| crystal | space group | case | expt. | functional | remark | result |
|---|---|---|---|---|---|---|
| NaLi₂BrI₂ | I4/mmm | at 4 GPa | - | PBEsol | - | volume 22.7 Å³/atom |
| LaRh₂Zn₃ | P6/mmm | - | - | SevenNet-l3i5 (machine-learned potential) | - | formation energy -0.60 eV/atom |
| In₃AlN₃Sb | R3m | - | - | PBEsol | - | density of states within about 0.2 eV of the Fermi level 0.151 states/eV per atom |
| AgCuAl₄ | P4/mmm | - | - | MACE-MPA-0 (machine-learned potential) | - | formation energy -0.09 eV/atom |
| ordered Ba₀.₅Sr₁.₅Zn₀.₅Cd₀.₅ | Amm2 | - | - | r2SCAN | - | mean distance from Sr to its 9 nearest neighbours 3.772 Å |
| Ag2SeI4 | I4/m | - | - | r2SCAN+D3(BJ)-ATM | - | static dielectric constant 13.3 |
| BaVO2 | R-3m | - | - | HSE06 | not the ground state | formation energy -2.32 eV/atom |
| Hf₂Al | P6̄2m | on the lattice of Ti2Al | - | PBEsol | - | lowest optical phonon at the zone centre (negative if imaginary) 109.4 cm⁻¹ |
| Ti₃Pd | Cmcm | - | - | PBEsol | - | density of states within about 0.2 eV of the Fermi level 1.330 states/eV per atom |
| ordered PbSe₀.₈Te₀.₂ | I4/mmm | - | - | r2SCAN+SOC | doubtful: it includes the strain energy of another functional's geometry | formation energy -0.52 eV/atom |
| ordered CuS₀.₅Te₀.₅ | R3m | - | - | HSE06 | doubtful: it relaxed to a cell whose proportions differ from the given one's by over 8% | formation energy -0.07 eV/atom |
| Li2PbGeSe2S2 | Fmm2 | - | - | PBEsol | - | computed band gap 1.73 eV |
| CdZn3Se3Te | Pmm2 | -1.2% uniaxial strain along [010] | - | PBEsol | - | lowest optical phonon at the zone centre (negative if imaginary) 43.71 cm⁻¹ |
| MoInO₄ | I4₁md | - | - | HSE12 | - | largest spin moment on one atom 0.604 μB |
| ordered GeS₁.₅Se₀.₅ | Pm | - | - | rVV10 | - | formation energy -0.23 eV/atom |
| ordered Ga₀.₆Al₀.₄As₀.₈Sb₀.₂ | Imm2 | - | - | PET-OMat-S (machine-learned potential) | - | volume 24.9 Å³/atom |
| MgAg2SiSSe3 | Cm | - | - | r2SCAN | - | mean electron effective mass 0.19 m_e |
| Hf₂Mo₂C₃N | Pmmm | - | - | PBEsol | - | density 11.20 g/cm³; mean distance to the nearest neighbour 2.173 Å; lattice constant a 3.198 Å; lattice constant b 4.388 Å; lattice constant c 6.327 Å; mean distance from the Mo site to its 6 nearest neighbours 2.235 Å |
| InGaTlSb₃ | Cc | - | - | HISS | doubtful: the result may have an error that comes from the set-up or the analysis | computed band gap 0.28 eV |
| orthorhombic Sb₂Se₃ | - | -3% biaxial strain in the (010) plane | unstrained Sb2Se3 (orthorhombic Pbnm, Pnma): highest zone-centre phonon 213.3 cm⁻¹ (single crystal, Raman spectroscopy) | SevenNet-0+D3(BJ) (machine-learned potential) | without LO-TO splitting | highest zone-center phonon frequency 194 cm-1 |
| Mo₈NbW | P1̄ | - | - | HSE06 | - | computed band gap 0.00 eV |
| Li₃Lu₂ScSe₆ | P3̄1m | - | - | r2SCAN | - | mean electron effective mass 0.62 m_e |
| TaN | Cmcm | - | - | r2SCAN | - | density of states within about 0.4 eV of the Fermi level 0.242 states/eV per atom |
| ordered Cs₀.₇₅Rb₀.₂₅O | C2 | - | - | MACE-MPA-0 (machine-learned potential) | - | transverse speed of sound in a polycrystal 1.337 km/s; elastic Debye temperature 148.4 K |